We ran rev-vdW-DF2 on δ-GaSe (space group P6_3mc) (+0.5% uniaxial strain along [11-20]) and found that its theoretical smallest direct gap is 0.628 eV. When GaSe (P63mc) is measured, the band gap is 3.5 eV (film, 1 layer, 77 K, scanning tunnelling spectroscopy).
When rhombohedral SnSi3 (space group R3m) is calculated with PBEsol, the bulk modulus is 73 GPa.
We ran PBE+D3 on Ag5PS4Cl2 (space group Amm2) (+1% uniaxial strain along [001]) and found that its mean electron effective mass is 0.24 electron masses.
We ran LDA on hcp Ag (space group P6_3/mmc) (started as hcp) and found that its volume is 16.4 Å³ per atom. Experimentally, it has a volume of 17.81 Å³/atom (diffraction).
We ran PBEsol on orthorhombic Nb2WCrN4 (space group Amm2) (+1% biaxial strain in the (001) plane) and found that its volume is 10.1 Å³ per atom.
When rhombohedral PbSiF6 (space group R-3) (-0.5% biaxial strain in the (10-10) plane) is calculated with LDA, the theoretical band gap is 5.56 eV.
We ran WC on NaLiS2 (space group P3m1) (-1.5% biaxial strain in the (0001) plane) and found that its hole mass (harmonic mean over directions) is 1.376 m_e.
When orthorhombic CaAgO2 (space group Cmme) is calculated with PBEsol, the density of states within about 0.4 eV of the Fermi level is 0.212 states/eV per atom.
When rhombohedral Mn3SO6 (space group R-3) is calculated with CHGNet 0.3.0 (machine-learned potential) (remark: not the ground state; without LO-TO splitting), the highest zone-center phonon frequency is 773 cm⁻¹.
We ran r2SCAN on cubic ScPb2TaO6 and found that its volume is 13.5 Å³ per atom.
When hexagonal InGaSe3 (space group P6_3/mmc) is calculated with PET-MAD-S 1.6 (machine-learned potential), the bulk modulus is 63 GPa.
We ran SevenNet-l3i5 (machine-learned potential) on rhombohedral Zr2Ni8AgGa (space group R3m) (-1% biaxial strain in the (0001) plane) and found that its energy relative to the unstrained cell is 2.385 meV/atom and its mean in-plane stress, positive in tension is -2.937 GPa.